DFT results

As measured, Sr2Nb2O7 (Cmc21) has a band gap of 3.9 eV (layered perovskite). Calculations on orthorhombic strontium pyroniobate [Cmc2₁, orthorhombic] with G0W0 with spin-orbit coupling yield a computed energy band gap of 4.6 eV.

Calculations on cubic AgRh₂S₄ [Fd3̄m, cubic] with r²SCAN yield a formation enthalpy of -0.5 eV atom⁻¹.

Calculations on CePt2In6Sn [I4/mmm] with r²SCAN+rVV10 yield a calculated density of 9.61 g/cm^3, an energy relative to competing phases of -7 meV/atom, a crystal binding energy relative to isolated atoms of 4.19 eV atom⁻¹ and a total DOS at the Fermi energy of 0.40 per eV per atom.

With r²SCAN+rVV10, we obtain for orthorhombic Al₂Cu₉Y₃ [Immm, orthorhombic] a shear modulus of 40 GPa and a Young's modulus E of 107 GPa.

With r²SCAN+rVV10, we obtain for monoclinic Bi₅Cd₂In [C2/m, monoclinic] a formation enthalpy of 0.1 eV atom⁻¹.

With the study of doping limits (r²SCAN, against HSE06's band edges), we obtain for Mg2ZnP2 [P3m1] an n-type doping limit below the CBM of 0.35 eV, a p-type pinning energy relative to the VBM of -0.04 eV and a higher of the two doping limits, each measured into the gap from its band edge of 0.35 eV.

With r²SCAN, we obtain for the (101) facet of orthorhombic GaZn₃Zr₂ [Fmmm, orthorhombic] a surface energy per unit area of 1.8 J/m^2.

Calculations on interstitial F in Ga8SbAs7 [F-43m] with the study of a defect (r²SCAN, against HSE06's band edges) yield a mid-gap defect formation energy in the most favourable chemical-potential limit of 1.30 eV and a formation energy of the interstitial with the Fermi level at midgap, referenced to the pure element of -2.41 eV.

Calculations on the (011̄8) facet of rhombohedral Mg₂SSe [R3m, rhombohedral] with r²SCAN+rVV10 yield a surface energy per unit area of 0.7 J/m^2.

Calculations on sulvanite-type Cu3VTe4 [P-43m] with r²SCAN+rVV10 yield a calculated density of 6.23 g/cm^3, an energy relative to competing phases of -28 meV/atom and a crystal binding energy relative to isolated atoms of 3.68 eV atom⁻¹.

Experimentally, Ba3Mn2O8 (R-3m) has a volume of 15.53 Å³/atom (295 K, diffraction). With r²SCAN, we obtain for rhombohedral barium manganate(V) [R3̄m, rhombohedral] a cell volume per atom of 16 Å³/atom.

With r²SCAN+rVV10, we obtain for orthorhombic Hg₃In₃Sc₂ [Pmmm, orthorhombic] a net magnetic moment μ of 0.0 Bohr magnetons per atom.

Calculations on cubic La₃O₆Y [Ia3̄, cubic] with G0W0 from r²SCAN yield a computed QP gap at the G0W0 level of 5.05 eV.

When GaP0.75As0.25 (alloy, F-43m) is measured, the band gap is 2.12 eV (300 K, indirect, single-crystal epitaxial film, optical measurement). Calculations on Ga4AsP3 [Amm2] with HSE06 yield a computed energy band gap of 2.0 eV.

Calculations on the (100) facet of B20 nickel monosilicide [P2₁3, cubic] with RPA, on RPBE's structures yield an E_ads^RPA(CO) of -0.75 eV.

Calculations on rhombohedral Al₂BiNdO₆ [R3, rhombohedral] with HSE06 (remark: 4f levels left out) yield a computed energy band gap of 4.5 eV.

Experimentally, Ag3CsNd2Te5 (Cmcm) has a volume of 31.85 Å³/atom (293 K, diffraction). Calculations on orthorhombic Ag₃CsNd₂Te₅ [Cmcm, orthorhombic] with r²SCAN+rVV10 yield a cell volume per atom of 32 Å³/atom.

Calculations on tetragonal CuGaGeTe₄ [I4̄, tetragonal] with r²SCAN yield a net magnetic moment μ of 0.0 Bohr magnetons per atom.

Calculations on tetragonal BeNi₂ [I4/mmm, tetragonal] with r²SCAN yield a formation enthalpy of -0.3 eV atom⁻¹.

Calculations on Na12Co4TaO4(CO3)4(PO4)3 [P1] with r²SCAN+U yield a B0 of 67 GPa.

With r²SCAN, we obtain for PrCuAl2 [R-3m] (remark: 4f moments left out) a net magnetic moment μ of 0.0 Bohr magnetons per atom.

Calculations on the (112̄2) facet of hexagonal BiPd₂Sb [P6̄m2, hexagonal] with r²SCAN+rVV10 yield a work function Φ of 4.4 eV.

Calculations on CrNbSe4S [P21/m] with r²SCAN+rVV10 yield a formation enthalpy of -0.8 eV atom⁻¹.

With r²SCAN, we obtain for tetragonal Al₂₀Co₄O [P4̄2m, tetragonal] (no spin) a cell volume per atom of 15 Å³/atom.